Calculated properties

GGA-PBEsol predicts that TiWTaC3 in C2 has a cell volume per atom of 10.3 Å^3/atom.
GFN1-xTB (tight binding) gives ruthenium dioxide in I41/amd, #141 a cell volume per atom of 12.2 Å^3/atom. Measurements on RuO2 (P42/mnm) find a volume of 10.45 Å³/atom (diffraction).
PBE+D3(BJ) predicts that MoW2TaS8 in Pmm2, #25 (+2.4% [100] uniaxial strain) has a cell volume per atom of 17.9 Å^3/atom.
GGA-PBE predicts that RuSr2O2S2 in I4/mmm, #139 has a cell volume per atom of 17.9 Å^3/atom.
GGA-PBEsol gives InAg2 in P63/mmc, #194 a cell volume per atom of 18.4 Å^3/atom.
DFT-LDA gives Sn3SiC2 in P3m1, #156 (under 8 GPa) a cell volume per atom of 16.4 Å^3/atom.
GGA-PBEsol predicts that Sn2Ge5Si in P3m1, #156 (+0.75% [0001] uniaxial strain) has a cell volume per atom of 25.4 Å^3/atom.
PET-OMat-S (machine-learned potential) predicts that FeCrO3 in R32, #155 (+1.5% (11-20) biaxial strain) has a cell volume per atom of 10.6 Å^3/atom.
GGA-PBEsol predicts that Ni2TiZr in Pm, #6 has a cell volume per atom of 14.8 Å^3/atom.
GGA-PBE predicts that Ti3HfO8 in Cm, #8 (under 10 GPa) has a cell volume per atom of 12.1 Å^3/atom.
DFT-LDA gives ZnMgO2 in P3m1, #156 a cell volume per atom of 11.5 Å^3/atom.
PBE+U predicts that AlCoSr2O5 in Ima2, #46 has a cell volume per atom of 13.3 Å^3/atom.
GGA-PBEsol predicts that Ni3Co4Mn in P-4m2, #115 has a cell volume per atom of 10.6 Å^3/atom.
GGA-PBE predicts that In3Sc4N7 in R-3m, #166 (+1% (0001) biaxial strain) has a cell volume per atom of 12.3 Å^3/atom.
GGA-PBEsol gives InYBa2Se5 in Cmc21, #36 (+0.5% (001) biaxial strain) a cell volume per atom of 29.0 Å^3/atom. In the lab, unstrained InYBa2Se5 (Cmc21) shows a volume of 29.37 Å³/atom (153 K, diffraction).
GFN1-xTB (tight binding) gives W2SSe3 in P-3m1, #164 (ordered P-3m1 structure with 20% unlike-atom pairs) a cell volume per atom of 18.3 Å^3/atom.